Computed values

r2SCAN+rVV10 run on Cs3CuZn2As3 in P-62m, no spin finished: compression modulus = 37 GPa
r²SCAN run on Zr2AlSi in I41md finished: density ρ = 5.25 g/cc, formation energy ΔEcp relative to the most competing phases = 25 meV/atom, cohesive energy = 5.69 eV/atom, D(EF) = 0.43 per eV per atom
r2SCAN+rVV10 run on AgHgSbSe2S in Cmc21 finished: net spin moment = 0.00 μ_B/atom
r2SCAN+U+rVV10 run on manganese selenite in Pnma finished: net spin moment = 0.00 μ_B/atom
GGA-PBE run on Hf3Ge2B4 in P-3m1 finished: theoretical band gap Eg = 0.00 eV
HSE run on KLaTe2 in R-3m finished: mean atomic volume = 39.3 Å³/atom; vs lab value: volume 38.36 Å³/atom (diffraction)
r²SCAN run on ZrVSi in P4/nmm finished: mean atomic volume = 16.3 Å³/atom; vs lab value: volume 16.41 Å³/atom (diffraction)
GGA-PBE run on BaAgAs in P63/mmc finished: mean atomic volume = 28.3 Å³/atom; vs lab value: volume 27.32 Å³/atom (diffraction)
r²SCAN run on Be3BN3 in R3c finished: net spin moment = 0.00 μ_B/atom
r2SCAN+rVV10 run on YScSbF in I4/mmm (remark: the magnetic order is undecided) finished: net spin moment = 0.15 μ_B/atom
r²SCAN run on Mn2Co4GaSi in P4/mmm finished: mean atomic volume = 11.1 Å³/atom
r2SCAN+U run on lanthanum cobaltite in R3m (remark: the magnetic order is undecided) finished: net spin moment = 0.40 μ_B/atom; vs lab value: LaCoO3 (phase not stated): saturation moment per atom 0.14 μB (film, 10 K, epitaxially strained on LSAT(111))